| formula | symmetry | case | observed | functional | remark | result |
|---|---|---|---|---|---|---|
| Sn$_{2}$SiGeO$_{8}$ | Pmmm | +1% biaxial strain in (001), no Poisson relaxation | - | HSE06@PBE | - | calculated minimum direct band gap 2.672 eV |
| hcp nickel | - | - | Ni (fcc, Fm-3m): saturation moment per atom = 0.606 μB (0 K) | PBEsol | - | magnetic moment 0.6 Bohr magnetons per atom |
| Sn$_{3}$SiO$_{8}$ | R$\bar{3}$ | +2% uniaxial strain parallel to [11$\bar{2}$0] | - | vdW-DF-cx | - | volume per atom 11 Å³ per atom |
| Tl$_{2}$Pb$_{2}$FeO$_{6}$ | I4/mmm | - | - | PBE+rVV10L+U | - | electronic density of states near the Fermi level (within about 0.4 eV) 0.338 states/eV per atom; spin polarisation in the vicinity of the Fermi level 12.78 %; largest atomic spin magnetic moment 3.648 Bohr magnetons |
| Pb$_{2}$HfZrO$_{6}$ | P4/mmm | - | - | PBEsol | doubtful | CBM effective mass 0.26 mₑ |
| AlGe2TaO6 | Fm-3m | - | - | vdW-DF-C09 | - | calculated minimum direct band gap 2.001 eV |
| rock-salt SnTe | Fm-3m | - | volume = 31.11 Å³/atom (diffraction) | LDA | - | volume per atom 31 Å³ per atom |
| WMoTe$_{4}$ | P$\bar{6}$m2 | - | - | LDA | - | bulk modulus 46 GPa |
| PbSn$_{4}$S$_{5}$ | I4/mmm | - | - | PET-OMat-S (machine-learned potential) | without LO-TO splitting | highest-frequency Γ mode without LO–TO splitting 216 1/cm |
| mercury telluride (HgTe) | P3$_{2}$21 | - | HgTe (F-43m): volume = 33.85 Å³/atom (diffraction) | LDA | doubtful: it relaxed to a cell whose proportions differ from the given one's by over 8% | volume per atom 27 Å³ per atom |
| Li$_{2}$VSe$_{2}$ | P$\bar{4}$m2 | P$\bar{4}$m2 atomic arrangement with 33% mixed pairs | - | PBEsol | - | electronic density of states near the Fermi level (within about 0.4 eV) 0.445 states/eV per atom; spin polarisation in the vicinity of the Fermi level 92.88 %; largest atomic spin magnetic moment 2.496 Bohr magnetons; E − E(P$\bar{4}$m2 order, 67% unlike pairs) 40.88 meV per atom |
| CrNbCN | R3m | - | - | PET-OMat-S (machine-learned potential) | without LO-TO splitting | highest-frequency Γ mode without LO–TO splitting 647 1/cm |